Simulation summary

We ran r²SCAN on a (100)-oriented tetragonal O₆Sr₂TiZr surface [#87] (8.4 Å thick layer) and found that its valence band maximum below the vacuum level is 6.3 eV.
We ran GGA-PBEsol on a sheet of TlInI2 (remark: doubtful) and found that its valence band maximum below the vacuum level is 5.0 eV.
When a (010)-oriented monoclinic AlGaIn₂N₄ surface [#8] (6.7 Å thick layer) is calculated with HSE06@PBE, the valence band maximum below the vacuum level is 6.2 eV.
We ran r²SCAN on a nanosheet of SSeSn (remark: doubtful) and found that its valence band maximum below the vacuum level is 6.4 eV.
When a (110)-oriented rock-salt rubidium bromide surface [#225] (9.7 Å thick layer) is calculated with r²SCAN, the valence band maximum below the vacuum level is 5.8 eV.
We ran HSE06@PBE on a (100)-oriented orthorhombic zirconium diselenide surface [#29] (10.0 Å thick layer) and found that its valence band maximum below the vacuum level is 4.4 eV. As measured, ZrSe2 (P-3m1) has an ionisation energy of 6.12 eV (single crystal, (001) face, photoemission).
We ran RPBE on a (100)-oriented tetragonal Ge₃Si₂Sn surface [#119] (H-terminated 8.1 Å slab) and found that its valence band maximum below the vacuum level is 4.3 eV.
We ran HSE06@PBE on the (11-20) surface of h-MgO [P63/mmc] (8.7 Å film) and found that its valence band maximum below the vacuum level is 6.6 eV. Experiment gives MgO (Fm-3m) an ionisation energy of 6.7 eV (MIES).
We ran HSE06@PBE on a (0001)-oriented corundum-type indium oxide surface [#167] (7.4 Å thick layer) and found that its valence band maximum below the vacuum level is 7.8 eV. In experiments on In2O3 (Ia-3), the ionisation energy is 8.15 eV.
We ran GGA-PBE on a (100)-oriented tetragonal zirconia surface [#137] (9.0 Å thick layer) and found that its valence band maximum below the vacuum level is 5.0 eV.
When a nanosheet of 1T-platinum diselenide (2 layers thick) is calculated with rVV10, the valence band maximum below the vacuum level is 5.2 eV.
When a (110)-oriented cubic boron nitride surface (15.3 Å thick layer) is calculated with LDA, the valence band maximum below the vacuum level is 6.9 eV.